Simulation summary

## rubidium fluoroborate (Pnma), compare: elements
DFT-LDA results
DFT-LDA atomic volume: 13.70 A^3/atom
E_form calculated within the LDA: -3.242 eV/atom
lab value: volume = 15.61 Å³/atom (diffraction), formation enthalpy = -1880 kJ/mol (298.15 K, National Bureau of Standards critical evaluation of thermochemical measurements)

## WCoP (Pnma), compare: mixture
DFT-LDA results
DFT-LDA atomic volume: 11.62 A^3/atom
E_form calculated within the LDA: -0.602 eV/atom

## beta-cupric pyrophosphate (C2/m), compare: mixture
DFT-LDA results
DFT-LDA atomic volume: 10.62 A^3/atom
E_form calculated within the LDA: -1.868 eV/atom
largest atomic magnetic moment in the local density approximation: 0.56 Bohr magnetons
lab value: volume = 10.91 Å³/atom (diffraction)

## β-chromium(II) pyrophosphate, compare: mixture
DFT-LDA results
DFT-LDA atomic volume: 11.20 A^3/atom
E_form calculated within the LDA: -2.124 eV/atom
largest atomic magnetic moment in the local density approximation: 2.92 Bohr magnetons
lab value: Cr2P2O7 (C2/c): volume = 11.83 Å³/atom (140 K, diffraction)

## Hf9S (P-6m2), compare: mixture
DFT-LDA results
DFT-LDA atomic volume: 20.12 A^3/atom
E_form calculated within the LDA: -0.317 eV/atom

## alpha-caustic soda, compare: structure
DFT-LDA results
DFT-LDA atomic volume: 9.54 A^3/atom
E_form calculated within the LDA: -1.529 eV/atom
lab value: formation enthalpy = -425 kJ/mol (rhombic, 298 K); NaOH (P21/m): volume = 10.98 Å³/atom (diffraction)

## rock-salt LaTe (Fm-3m), compare: elements
DFT-LDA results
DFT-LDA atomic volume: 31.91 A^3/atom
E_form calculated within the LDA: -1.616 eV/atom
lab value: volume = 33.11 Å³/atom (diffraction), formation enthalpy = -279.2 kJ/mol (298 K, Knudsen effusion mass spectrometry)

## CsLi2Ba2MgF9 (P6_3/mmc), compare: mixture
DFT-LDA results
DFT-LDA atomic volume: 12.66 A^3/atom
E_form calculated within the LDA: -3.649 eV/atom